At the DFT-PBE level, monoclinic ordered Ta<sub>0.25</sub>Nb<sub>0.75</sub>As<sub>0.5</sub>Sb<sub>0.5</sub> (Cm) shows a ⟨d<sub>NN</sub>⟩ (Sb site, 6-fold coordination) of 2.816 Å.
According to PET-OMAD-S (machine-learned potential), cubic PbFCl (F-43m) (remark: without LO-TO splitting) has a highest phonon wavenumber at q = 0 (without LO–TO splitting) of 196 cm-1.
According to RPBE, monoclinic Ga<sub>6</sub>PAs<sub>2</sub>Sb<sub>3</sub> (Pm) (remark: doubtful: it includes the strain energy of another functional's geometry) has a formation enthalpy of -0.21 eV/atom.
At the PET-OMat-S (machine-learned potential) level, cubic vanadium boride VB (Fm-3m) (-0.75% uniaxial strain along [110]) shows an average volume per atom of 9.8 A^3/atom. Measurements on unstrained VB (Cmcm) find a volume of 9.43 Å³/atom (diffraction).